DFT results

CSe2 [#194]; rev-vdW-DF2; density of states within about 0.2 eV of the Fermi level: 0.622 states/eV per atom; energy relative to the Cmce structure: 791.1 meV/atom
UGeTe [#139]; LDA; density of states within about 0.2 eV of the Fermi level: 2.180 states/eV per atom; spin polarisation near the Fermi level: 75.03 %; largest spin moment on one atom: 1.470 μB; vs experiment: ordered moment = 1.5 μB (for U, 4 K, neutron powder diffraction)
InHgO [#67]; PBEsol+D3; density of states within about 0.2 eV of the Fermi level: 0.344 states/eV per atom
Al4MnCu [#123]; PBEsol; density of states within about 0.2 eV of the Fermi level: 0.265 states/eV per atom
In4AlN3As2 [Cm], +2% uniaxial strain along [010]; HSE06; density of states within about 0.2 eV of the Fermi level: 0.037 states/eV per atom; energy relative to the unstrained cell: 2.590 meV/atom; uniaxial stress, positive in tension: 2.332 GPa
RhPd7 [#225]; PBEsol; density of states within about 0.2 eV of the Fermi level: 1.939 states/eV per atom; shear modulus (Hill average): 66.55 GPa; Young's modulus (Hill average): 181.1 GPa; elastic constant C11: 268.9 GPa; elastic constant C12: 189.6 GPa; elastic constant C44: 94.18 GPa
Tl2AgSb [#38], at 2 GPa; HSE06; density of states within about 0.2 eV of the Fermi level: 0.239 states/eV per atom; mean Fermi velocity: 9.499 10⁵ m/s
Co2Ag3Al3 [#123]; PBEsol; density of states within about 0.2 eV of the Fermi level: 0.481 states/eV per atom; spin polarisation near the Fermi level: 1.63 %; largest spin moment on one atom: 0.495 μB; magnetocrystalline anisotropy (positive for an easy axis): -0.005 meV/atom; magnetocrystalline anisotropy per volume (positive for an easy axis): -0.054 MJ/m³; orbital moment of the most magnetic element: 0.025 μB